Computed values

At the DFT-r2SCAN level, K2MoO3(TeO3) [#160] shows a volume per atom of 15.5 Å³ per atom. According to DFT-r2SCAN, ilmenite (FeTiO3) has a volume per atom of 10.3 Å³ per atom. Experimentally, it has a volume of 10.53 Å³/atom (diffraction). According to DFT-HSE06, Y2ZrMoO8 [P4/nbm] has a volume per atom of 12.5 Å³ per atom. At the DFT-PBE level, AgInTe2 [#26] shows a volume per atom of 35.0 Å³ per atom. In experiments on AgInTe2 (I-42d), the volume is 33.02 Å³/atom (diffraction). According to DFT-r2SCAN, TiSnO4 [#65] has a volume per atom of 11.2 Å³ per atom. According to DFT-r2SCAN, UAl3C3 [P63/mmc] has a volume per atom of 12.5 Å³ per atom. According to DFT-r2SCAN, La2O2(CN2) [#64] has a volume per atom of 14.8 Å³ per atom. At the r²SCAN+rVV10 level, KBr3 [#58] shows a volume per atom of 36.2 Å³ per atom. According to DFT-r2SCAN, NaRhO2 [#194] has a volume per atom of 10.9 Å³ per atom. When NaRhO2 (R-3m) is measured, the volume is 10.75 Å³/atom (diffraction). At the DFT-r2SCAN level, NiCuAl3 [#156] shows a volume per atom of 14.0 Å³ per atom. At the DFT-r2SCAN level, TlAgTe [#62] shows a volume per atom of 28.5 Å³ per atom. As measured, TlAgTe (Pnma) has a volume of 27.63 Å³/atom (diffraction). According to DFT-r2SCAN, Nb2CuZn3 [R-3m] has a volume per atom of 14.4 Å³ per atom. At the r²SCAN+rVV10 level, Li4BaCd [P4/nmm] shows a volume per atom of 26.6 Å³ per atom. According to DFT-r2SCAN, K2MoAs2 [#148] has a volume per atom of 27.8 Å³ per atom. According to DFT-r2SCAN, Ba3Mg4Ge4 [#139] has a volume per atom of 26.9 Å³ per atom. At the DFT-r2SCAN level, Mg2PdPt [P4/mmm] shows a volume per atom of 15.6 Å³ per atom. At the DFT-r2SCAN level, MgPd2Ga [#225] shows a volume per atom of 14.9 Å³ per atom. According to rev-vdW-DF2, Ca2SbI [I41/amd] has a volume per atom of 33.5 Å³ per atom. According to DFT-r2SCAN, Na5SnSb [#160] has a volume per atom of 26.7 Å³ per atom. At the r²SCAN+U level, FeAlO3 [#161] shows a volume per atom of 9.3 Å³ per atom. Measurements on FeAlO3 (Pna21) find a volume of 9.82 Å³/atom (30 K, diffraction). According to r²SCAN+rVV10, TlSnF3 [#9] has a volume per atom of 18.9 Å³ per atom. At the r²SCAN+rVV10 level, RbSn2Cl5 [#140] shows a volume per atom of 28.0 Å³ per atom. According to HSE06+D3, Hg3HfCl6 [#2] has a volume per atom of 26.2 Å³ per atom. According to DFT-r2SCAN, CsAu3 [#166] has a volume per atom of 31.3 Å³ per atom. At the DFT-r2SCAN level, Na4WO5 [#79] shows a volume per atom of 12.4 Å³ per atom. According to DFT-r2SCAN, LiGaF4 [#65] has a volume per atom of 10.4 Å³ per atom. At the r²SCAN+U level, rutile FeF2 shows a volume per atom of 12.2 Å³ per atom. In experiments on it, the volume is 12.17 Å³/atom (diffraction). According to r²SCAN+rVV10, Sr3SbI3 [#221] has a volume per atom of 41.8 Å³ per atom. At the r²SCAN+rVV10 level, Zn2SbI [#115] shows a volume per atom of 30.2 Å³ per atom. At the r²SCAN+rVV10 level, CsSrBiCl6 [P312] shows a volume per atom of 37.5 Å³ per atom. At the DFT-r2SCAN level, LaAu2In2 [#129] shows a volume per atom of 24.2 Å³ per atom. At the r²SCAN+rVV10 level, Ga2GeTe [#122] shows a volume per atom of 26.2 Å³ per atom.